DFT results

WSSe (P-3m1), +2.4% (0001) biaxial strain by PBE+D3(BJ) → calculated smallest direct gap 1.426 eV; vs experiment: WSSe (alloy, P63/mmc): optical gap 1.77 eV (1 layer, micro-photoluminescence peak)
SnBrI, 2D sheet, at the lattice parameters of PbBrI by r2SCAN meta-GGA → calculated smallest direct gap 2.926 eV
gallium monosulfide, 2D sheet by DFT (PBE) → calculated smallest direct gap 2.362 eV
AgHg2GaS4 (Pmn21) by B3LYP → calculated smallest direct gap 1.578 eV
cubic boron monophosphide, +2.4% biaxial strain in (110), no Poisson relaxation by GW (G0W0@PBE) → calculated smallest direct gap 3.874 eV; vs experiment: BP (F-43m): smallest direct gap 4.25 eV (film, photo- and electroreflectance)
CaF2 (Fm-3m) by DFT-LDA → calculated smallest direct gap 7.630 eV; vs experiment: smallest direct gap 11.7 eV (fluorite, single crystal, Γ15-Γ1 interband transition, above exciton peak, reflection spectra)
Zn5SSe2Te2 (R3m), uniaxially strained by +2.4% along [11-20] by DFT (PBE) → calculated smallest direct gap 0.321 eV
In2BP3 (P3m1) by HSE06 hybrid DFT → calculated smallest direct gap 0.526 eV
Ga2PAs (P3m1) by HSE06@PBE → calculated smallest direct gap 1.618 eV; vs experiment: GaP0.5As0.5 (alloy, F-43m): smallest direct gap 2.04 eV (polycrystal, 1e+17 carriers per cm³, 300 K, electroreflectance)
RbAlHf2S5O (Amm2) by mBJ → calculated smallest direct gap 2.053 eV
ScGaO3 (Pnma), uniaxially strained by -1.5% along [001] by LDA (VWN) → calculated smallest direct gap 4.076 eV
Ca2ZrSnO6 (P4/mmm), pressurized to 10 GPa by HSEsol → calculated smallest direct gap 5.162 eV
SiGe5N8 (Pm), +1.5% biaxial strain in (001), no Poisson relaxation by HSE06@PBE → calculated smallest direct gap 3.797 eV
Sr4SiIBr3 (P-43m) by rSCAN → calculated smallest direct gap 0.455 eV
NaI (Fm-3m), -1.2% biaxial strain in the (001) plane by HSE06@PBE → calculated smallest direct gap 4.702 eV; vs experiment: unstrained NaI (rock salt, Fm-3m): band gap 5.9 eV (mostly low-temperature values)
indium gallium zinc oxide (R3m), +1.6% biaxial strain in (0001), no Poisson relaxation by r2SCAN+rVV10 → calculated smallest direct gap 1.646 eV; vs experiment: unstrained InGaZnO4 (R-3m): band gap 3.5 eV (single crystal)
NaNbCl6, sheet by HSE06@PBE → calculated smallest direct gap 3.997 eV
ZrSnS3Se (P3m1), at 4.5 GPa by PBE0 → calculated smallest direct gap 2.683 eV
Zn4SnSiO8 (C2/m), at the lattice parameters of Cd4SnSiO8 by PW91 → calculated smallest direct gap 0.598 eV
dimagnesium silicate (P-3m1) by HSE06+D3(BJ) → calculated smallest direct gap 6.588 eV; vs experiment: Mg2SiO4 (forsterite, Pnma): band gap 7.8 eV
zincblende zinc(II) selenide (F-43m) by HSE06 hybrid DFT → calculated smallest direct gap 2.444 eV; vs experiment: band gap 2.67 eV (cubic, 300 K)
wurtzite gallium(III) phosphide (P63mc), +2% biaxial strain in (10-10), no Poisson relaxation by DFT (PBEsol) → calculated smallest direct gap 1.219 eV; vs experiment: GaP (P63mc): band gap 2.19 eV (nanostructure, film, 10 K, photoluminescence excitation)
Mo2SeTe3, 2D sheet, -0.5% uniaxial strain along the shortest lattice vector by DFT (PBEsol) → calculated smallest direct gap 1.156 eV
cadmium(II) chloride (P42/mnm) by HSE06@PBE → calculated smallest direct gap 3.821 eV; vs experiment: CdCl2 (R-3m): band gap 6.4 eV (single crystal, near-normal-incidence reflectance)